DFT results

[PBE] TaO2F (space group P42/mmc), -3% biaxial strain in the (001) plane: a-axis lattice constant = 3.858 angstrom, lattice parameter c = 7.794 angstrom, mass density = 6.640 g/cm³, avg. NN distance rNN = 1.934 angstrom, shortest O–neighbor distance in the first coordination shell = 1.929 angstrom, longest O bond length in the first coordination shell = 1.949 angstrom
[PBE] tetragonal BaPbTiSnO₆ (space group No. 131), under uniaxial strain of -2.4% in the [001] direction: a-axis lattice constant = 5.799 angstrom, lattice parameter c = 7.953 angstrom, mass density = 7.539 g/cm³, avg. NN distance rNN = 2.156 angstrom, shortest Ti–neighbor distance in the first coordination shell = 1.934 angstrom, longest Ti bond length in the first coordination shell = 2.001 angstrom
[r2SCAN] trigonal Pt₂Ni₃Ge₂Si₃ (space group No. 156): a-axis lattice constant = 3.690 angstrom, lattice parameter c = 12.89 angstrom, mass density = 8.698 g/cm³, avg. NN distance rNN = 2.393 angstrom, shortest Si–neighbor distance in the first coordination shell = 2.322 angstrom, longest Si bond length in the first coordination shell = 2.605 angstrom
[PBE] trigonal GaAlN₂ (space group No. 156), biaxially strained by +1% in the (0001) plane: a-axis lattice constant = 3.205 angstrom, lattice parameter c = 5.122 angstrom, mass density = 4.546 g/cm³, avg. NN distance rNN = 1.930 angstrom, shortest Ga–neighbor distance in the first coordination shell = 1.964 angstrom, longest Ga bond length in the first coordination shell = 1.988 angstrom
[PBEsol] HfTaTi2Si4 (space group Pmmm), at 12 GPa: a-axis lattice constant = 3.543 angstrom, b = 4.247 angstrom, lattice parameter c = 7.517 angstrom, mass density = 8.332 g/cm³, avg. NN distance rNN = 2.571 angstrom, shortest Ta–neighbor distance in the first coordination shell = 2.584 angstrom
[rev-vdW-DF2] HfPtS4 (space group P2/m), -3.6% biaxial strain in the (100) plane: a-axis lattice constant = 5.921 angstrom, b = 3.473 angstrom, lattice parameter c = 5.682 angstrom, mass density = 7.137 g/cm³, avg. NN distance rNN = 2.439 angstrom, shortest Hf–neighbor distance in the first coordination shell = 2.515 angstrom
[PBEsol] rhombohedral MnCo₃Ni (space group No. 160), 2 GPa: a-axis lattice constant = 2.429 angstrom, lattice parameter c = 29.90 angstrom, mass density = 9.467 g/cm³, avg. NN distance rNN = 2.404 angstrom, shortest Co–neighbor distance in the first coordination shell = 2.387 angstrom, longest Co bond length in the first coordination shell = 2.470 angstrom
[PBEsol] orthorhombic K₂TaVO₆ (space group No. 38): a-axis lattice constant = 7.593 angstrom, b = 5.653 angstrom, lattice parameter c = 5.726 angstrom, mass density = 5.487 g/cm³, avg. NN distance rNN = 1.996 angstrom, shortest K–neighbor distance in the first coordination shell = 2.704 angstrom
[rev-vdW-DF2] Ge2Ga2Te5 (space group P-3m1): a-axis lattice constant = 4.130 angstrom, lattice parameter c = 16.41 angstrom, mass density = 6.320 g/cm³, avg. NN distance rNN = 2.842 angstrom
[r2SCAN] tetragonal AgGaS₂: a-axis lattice constant = 5.750 angstrom, lattice parameter c = 10.40 angstrom, mass density = 4.668 g/cm³, avg. NN distance rNN = 2.354 angstrom; vs measured: a = 5.755 Å, density 4.72 g/cm³ (chalcopyrite, X-ray)
[PBE] LuCr2Fe2Ge2 (space group Pnnm): a-axis lattice constant = 6.709 angstrom, b = 7.575 angstrom, lattice parameter c = 3.930 angstrom
[r2SCAN] tetragonal Pb₂HfTiO₆ (space group No. 107), 5 GPa: a-axis lattice constant = 5.634 angstrom, lattice parameter c = 8.132 angstrom, mass density = 9.477 g/cm³, avg. NN distance rNN = 2.051 angstrom
[PBEsol] Pb2SnS2Te (space group Immm), -3% biaxial strain in the (001) plane: a-axis lattice constant = 4.119 angstrom, b = 5.867 angstrom, lattice parameter c = 13.04 angstrom, mass density = 7.642 g/cm³, avg. NN distance rNN = 2.911 angstrom, shortest Sn–neighbor distance in the first coordination shell = 2.878 angstrom
[PBEsol] ilmenite-type ZnSnO3 (space group R-3): a-axis lattice constant = 5.315 angstrom, lattice parameter c = 14.04 angstrom, mass density = 6.731 g/cm³, avg. NN distance rNN = 2.033 angstrom, shortest Sn–neighbor distance in the first coordination shell = 2.049 angstrom, longest Sn bond length in the first coordination shell = 2.128 angstrom; vs measured: a = 5.284, c = 14.091 Å (powder, X-ray diffraction)
[PBEsol] β-Ga₂O₃ (space group No. 12), biaxially strained by +1.5% in the (001) plane: a-axis lattice constant = 12.46 angstrom, b = 3.096 angstrom, lattice parameter c = 5.765 angstrom, mass density = 5.770 g/cm³, avg. NN distance rNN = 1.875 angstrom, shortest Ga–neighbor distance in the first coordination shell = 1.842 angstrom; vs measured: Ga2O3 (C2/m): a = 4.982, c = 13.433 Å (298 K, on the paper's own axes); unstrained Ga2O3 (β, C2/m): density 5.88 g/cm³ (X-ray density)
[r²SCAN+D3(BJ)] monoclinic W₂Se₃S (space group No. 8): a-axis lattice constant = 11.32 angstrom, b = 6.532 angstrom, lattice parameter c = 7.489 angstrom, mass density = 8.810 g/cm³, avg. NN distance rNN = 2.466 angstrom, angle β between the conventional lattice vectors a and c = 119.9 °
[r2SCAN] trigonal HfMo₃N₄ (space group No. 164), biaxially strained by -3% in the (0001) plane: a-axis lattice constant = 2.812 angstrom, lattice parameter c = 11.64 angstrom, mass density = 10.88 g/cm³, avg. NN distance rNN = 2.164 angstrom, shortest N–neighbor distance in the first coordination shell = 2.150 angstrom, longest N bond length in the first coordination shell = 2.241 angstrom
[PBE] cubic Hf₃GeO₈ (space group No. 215), biaxially strained by -2% in the (111) plane: a-axis lattice constant = 5.034 angstrom, mass density = 9.593 g/cm³, avg. NN distance rNN = 1.954 angstrom, shortest Hf–neighbor distance in the first coordination shell = 2.051 angstrom, longest Hf bond length in the first coordination shell = 2.439 angstrom, relative change in the (111) interplanar spacing = 2.382 %
[PBE] tetragonal KCo₂Se₂ (space group No. 139), 1.5 GPa: a-axis lattice constant = 3.865 angstrom, lattice parameter c = 13.05 angstrom, mass density = 5.367 g/cm³, avg. NN distance rNN = 2.542 angstrom; vs measured: KCo2Se2 (I4/mmm) at ambient pressure: a = 3.867 Å (powder, Rietveld refinement)
[r2SCAN] Y3Sc4N7 (space group R3m): a-axis lattice constant = 3.306 angstrom, lattice parameter c = 56.66 angstrom, mass density = 5.059 g/cm³, avg. NN distance rNN = 2.324 angstrom
[PBEsol] cubic PbBiO₃ (space group No. 221): a-axis lattice constant = 4.314 angstrom, mass density = 9.602 g/cm³, avg. NN distance rNN = 2.336 angstrom
[r2SCAN] TiIr2NbO8 (space group Cmmm), at 8 GPa: a-axis lattice constant = 6.431 angstrom, b = 6.450 angstrom, lattice parameter c = 6.196 angstrom, mass density = 8.441 g/cm³, avg. NN distance rNN = 1.968 angstrom, shortest Ti–neighbor distance in the first coordination shell = 1.941 angstrom
[PBE] rhombohedral Na₂TaNbO₆ (space group No. 146): a-axis lattice constant = 5.544 angstrom, lattice parameter c = 13.82 angstrom, mass density = 5.628 g/cm³, avg. NN distance rNN = 2.026 angstrom
[PBEsol] In3AlGa2P6 (space group P31m), +2% biaxial strain in the (0001) plane: a-axis lattice constant = 7.051 angstrom, lattice parameter c = 6.529 angstrom, mass density = 4.116 g/cm³, avg. NN distance rNN = 2.425 angstrom, shortest Ga–neighbor distance in the first coordination shell = 2.364 angstrom, longest Ga bond length in the first coordination shell = 2.452 angstrom